HfTaMg2 in P4/mmm, no. 123 | GGA-PBEsol | lowest optical phonon frequency at Γ (imaginary shown as negative) 109.0 cm⁻¹
ZrNbMo2N4 in Pmm2, no. 25 | GGA-PBEsol | Debye temperature derived from elastic moduli 708.8 K
NaRuF6 in R-3, no. 148 | AM05 | lowest optical phonon frequency at Γ (imaginary shown as negative) 79.20 cm⁻¹
Nb3B4 in Immm, no. 71 | optPBE-vdW | V/N 11 Å3/atom [experimental value: volume 10.97 Å³/atom (diffraction)]
MgCd2Zn2S5 in R3m, no. 160 | GGA-PBEsol | lowest optical phonon frequency at Γ (imaginary shown as negative) 32.32 cm⁻¹ | average ε∞ 5.724 | mean κ_lat (T = 300 K) 7.684 W m⁻¹ K⁻¹ | in-plane (⊥ c) lattice thermal conductivity at 300 K 9.099 W m⁻¹ K⁻¹ | average lattice thermal conductivity of the isotopically pure crystal at 300 K 7.956 W m⁻¹ K⁻¹ | directionally averaged long-wavelength refractive index 2.393
LiSb3O4Cl2 in Amm2, no. 38, (100) plane strained biaxially by +3%, remaining dimensions unchanged | r²SCAN (remark: without LO-TO splitting) | highest-frequency Γ mode without LO–TO splitting 567 cm⁻¹
HgZn4Te3S2 in P1, no. 1 | r²SCAN | hole effective mass mh* harmonically averaged over directions 0.271 m_e | G_VRH 25.39 GPa | polycrystalline Young's modulus (Hill) 66.18 GPa | highest phonon frequency at q = 0 for the cell used in the calculation 292.5 cm⁻¹ | mixing enthalpy with respect to I-4 HgZn4S5 and I-4 HgZn4Te5 29.72 meV per atom | Hill-averaged Poisson ratio 0.303
TiGaSi in Cmcm, no. 63, pressure: 6 GPa | HISS | V/N 14 Å3/atom
MgIr2Ga in P4/mmm, no. 123 | r²SCAN | near-Fermi-level density of states (DOS, window half-width ≈ 0.2 eV) 0.250 states/eV per atom | avg. Fermi velocity vF 9.576 10⁵ m/s
RuIr3 in I4/mmm, no. 139 | optPBE-vdW | V/N 15 Å3/atom
Mg3ZnSTe3 in R3m, no. 160 | PET-OMAD-S (machine-learned potential) | V/N 29 Å3/atom
BaNi2As2 in I4/mmm, no. 139, in the BaRu2As2 lattice | HISS | near-Fermi-level density of states (DOS, window half-width ≈ 0.2 eV) 0.532 states/eV per atom